DFT results

Formula  Space group  Case  experiment  Method  Remark  Ionization potential [eV]
rutile-type SiO2  -  (001)-oriented surface, 4.0 Å film  SiO2 (amorphous): ionisation energy = 9.4 eV  HSE06@PBE  -  8.4
Ga2AlAsSb2  Imm2, orthorhombic  (100)-oriented surface, 6.4 Å film  -  GGA-PBE  -  4.7
Al3PAs2  I-4m2, tetragonal  (100)-oriented surface, 8.0 Å film  -  GGA-PBE  -  5.4
ScYO3  C2/m  (100) surface, 5.8 Å film  -  LDA  -  5.9
Cu2InAlO4 (copper indium aluminum oxide)  C2/m, monoclinic  (010)-oriented surface, 6.1 Å film  -  GGA-PBEsol  -  4.7
Sr2HfO4 (strontium hafnium oxide)  Pbam, orthorhombic  (010)-oriented surface, 5.2 Å film  -  PBE0@PBE  -  5.7
wurtzite AlAs  P6_3mc, hexagonal  (11-20)-oriented surface, 8.0 Å film  AlAs (F-43m): ionisation energy = 6 eV  GGA-PBE  -  5.5
ordered In0.5Ga0.5N  Pmc2_1, orthorhombic  (010)-oriented surface, 17.7 Å film  -  HSE06@PBE  -  5.9
Bi2BrI3Cl2  -  2D form  -  PBE+D3(BJ)  doubtful  6.8
3C-SiC  F-43m  (110) surface, 9.3 Å film, hydrogen-capped  -  HSE06@PBE  -  5.7
GeSi2  P3m1, trigonal  (11-20)-oriented surface, 7.9 Å film, hydrogen-capped  -  LDA  -  4.8
MgCl2 (magnesium chloride)  -  2D form  -  LDA  -  7.6
InAl2P2As  Imm2, orthorhombic  (100)-oriented surface, 6.0 Å film  -  PBE0@PBE  -  6.2
GeSe  -  2D form  -  HSE  -  4.8
KCl (potassium chloride)  -  (001)-oriented slab, about 12 Å thick, with Au for the outermost K  -  HSE  -  7.5
HfPt2S6 (hafnium platinum sulfide)  -  2D form  -  PW91  -  6.2
LiO4Br  -  2D form  -  GGA-PBE  -  8.3
WMoS3Se  Cm, monoclinic  2D form, 2 layers  -  PBE+rVV10L  doubtful  5.7
cubic InP  F-43m, cubic  (110)-oriented surface, 4.2 Å film  ionisation energy = 5.85 eV ((110) face, photoemission)  HSE06@PBE  -  5.8
moncheite (PtTe2)  -  (10-10)-oriented surface, 3.5 Å film  -  PBE+D3(BJ)-ATM  -  4.7
ordered In0.5Ga0.5S  Pmn2_1, orthorhombic  (100)-oriented surface, 7.5 Å film  -  WC  -  5.8
ordered GaTe0.5Se0.5  P3m1, trigonal  2D form, 4 layers  -  HSE06@PBE  doubtful  5.6
PbSn3O8 (lead tin oxide)  Cmmm, orthorhombic  (010)-oriented surface, 6.9 Å film  -  revPBE+D3(BJ)  -  7.6
Bi2Te2S  R-3m  sheet, 2 layers  -  PBE+D3(BJ)  -  5.1